| compound | space group | system | functional | remark | result | observed |
|---|---|---|---|---|---|---|
| GeMoAs2F4 | Amm2, #38 | - | mBJ | - | reciprocal of the direction-averaged inverse hole effective mass 1.259 m_e | - |
| ordered W0.5Mo0.5Si2 | C2/m, #12 | -3% biaxial strain in the (001) plane | PBEsol | - | lattice parameter along the a axis 8.197 Å; b-axis length 3.102 Å; cell length c 6.462 Å; mass density 8.514 g/cm^3; average distance from each atom to its closest neighbor 2.538 Å; min. Mo–1NN distance 2.549 Å | - |
| Al4PN3 | P-43m, #215 | - | HSE06 | doubtful: the step to a band edge, which was taken from another method's bands, may not hold here | theoretical Eg^dir 0.622 eV | - |
| Zn2HfSnO6 | R3, #146 | -1.6% biaxial strain in the (10-10) plane | r2SCAN | - | effective mass of electrons 0.31 m_e | - |
| ZrSeTe | P-6m2, #187 | - | PBE | - | mean density of states in a window of roughly ±0.2 eV centred on EF 0.396 states/eV per atom | - |
| Ti2CdN2 | P4mm, #99 | - | LAK | - | mean density of states in a window of roughly ±0.2 eV centred on EF 0.521 states/eV per atom | - |
| Ba2TiPbO6 | Amm2, #38 | +3.6% biaxial strain in the (100) plane | PBEsol | - | reciprocal of the direction-averaged inverse hole effective mass 1.318 m_e; E_strained − E_unstrained 15.95 meV atom⁻¹; average in-plane normal stress (+ tensile, − compressive) 4.716 GPa | - |
| RbAuSe | Cmcm, #63 | +2.4% biaxial strain in the (100) plane | HSE06@PBE | - | theoretical Eg^dir 2.821 eV | - |
| rutile tin dioxide | P42/mnm, #136 | +0.8% biaxial strain in the (001) plane | LDA | - | E_strained − E_unstrained 1.446 meV atom⁻¹; average in-plane normal stress (+ tensile, − compressive) 2.446 GPa | - |
| Tb2FeC4 | Ibam, #72 | - | PBE | - | formation energy per atom -0.29 eV atom⁻¹ | - |
| CoCu3 | R-3m, #166 | - | vdW-DF2 | - | mean density of states in a window of roughly ±0.2 eV centred on EF 0.633 states/eV per atom; ⟨vF⟩ 4.610 10⁵ m/s; spin polarization ratio near the Fermi energy -50.98 %; highest spin moment of any atom 1.702 μ_B | - |
| Ga6PAs4Sb | R3, #146 | - | mBJ | - | effective mass of electrons 0.09 m_e | - |
| tetragonal tungsten disilicide | - | +2.4% uniaxial strain along [110] | revPBE | without LO-TO splitting | ω_max(Γ) 435 cm⁻¹ | WSi2 (I4/mmm): highest zone-centre phonon = 450 cm⁻¹ (film, Raman scattering) |
| MgHfTa2O8 | P2, #3 | on the lattice of MgTiTa2O8 | PBEsol | - | G_VRH 76.16 GPa; VRH Young's modulus 203.4 GPa; VRH Poisson's ratio 0.335; longitudinal sound velocity vl (polycrystalline) 5.921 km s⁻¹; polycrystalline transverse sound velocity 2.947 km s⁻¹ | - |
| GeSi7 | R3m | +2% biaxial strain in the (0001) plane | LDA | - | lattice parameter along the a axis 3.922 Å; cell length c 37.31 Å; mass density 2.697 g/cm^3; average distance from each atom to its closest neighbor 2.355 Å; min. Ge–1NN distance 2.390 Å; first-shell Ge bond distance (max.) 2.397 Å | - |
| ordered W0.5Mo0.5Te2 | P-6m2, #187 | - | rev-vdW-DF2 | - | formation energy per atom -0.15 eV atom⁻¹ | - |
| HfNbO4 | P-4m2, #115 | -4.5% uniaxial strain along [100] | PBEsol | - | cell length c 5.071 Å; mass density 8.946 g/cm^3; average distance from each atom to its closest neighbor 2.037 Å; min. O–1NN distance 2.008 Å; first-shell O bond distance (max.) 2.618 Å; mean transverse normal strain 1.538 % | - |
| ordered RuGe0.75Sn0.25 | R3, #146 | +2.4% biaxial strain in the (0001) plane | PBE | - | E_strained − E_unstrained 16.78 meV atom⁻¹; average in-plane normal stress (+ tensile, − compressive) 6.952 GPa | - |
| HfGeZr2O8 | P1 | +0.75% uniaxial strain along [100] | PBE | - | cell volume per atom 11.6 Å^3/atom | - |
| ScAlO3 (scandium aluminate) | R3, #146 | -1.5% biaxial strain in the (0001) plane | PBEsol | - | E_strained − E_unstrained 6.534 meV atom⁻¹; average in-plane normal stress (+ tensile, − compressive) -6.920 GPa | - |
| TiTaNbN3 | P3m1, #156 | - | PET-OMat-S (machine-learned potential) | - | B0 282 GPa | - |
| SrAl2SnO6 | R32, #155 | - | revPBE | - | effective mass of electrons 0.26 m_e | - |
| cubic BaSnO3 | Pm-3m | - | LAK | - | G_VRH 102.0 GPa; VRH Young's modulus 251.6 GPa; elastic stiffness coefficient c11 280.8 GPa; elastic stiffness coefficient c12 95.49 GPa; elastic stiffness coefficient c44 108.7 GPa | shear modulus = 99.9 GPa (cubic, ceramic), Young's modulus = 244 GPa (ceramic, 298 K, 95% dense) |
| TiCoNiSi6 | P3m1, #156 | -2% uniaxial strain along [1-100] | PBEsol | - | E_strained − E_unstrained 2.514 meV atom⁻¹; axial stress under uniaxial loading (tensile positive) -3.198 GPa | - |